Computed values

Calculations on defect chalcopyrite mercury indium selenide with HSE yield a calculated least direct gap of 1.44 eV and a calculated band gap with spin-orbit coupling of 1.30 eV. Measurements on it find a band gap of 1.45 eV.
Calculations on ordered Hg0.75Zn0.25Te in No. 121 with HSE06+D3 yield a calculated least direct gap of 0.59 eV, a calculated band gap with spin-orbit coupling of 0.29 eV, a density of 7.69 g/cm³ and an energy above competing phases of 3 meV/atom.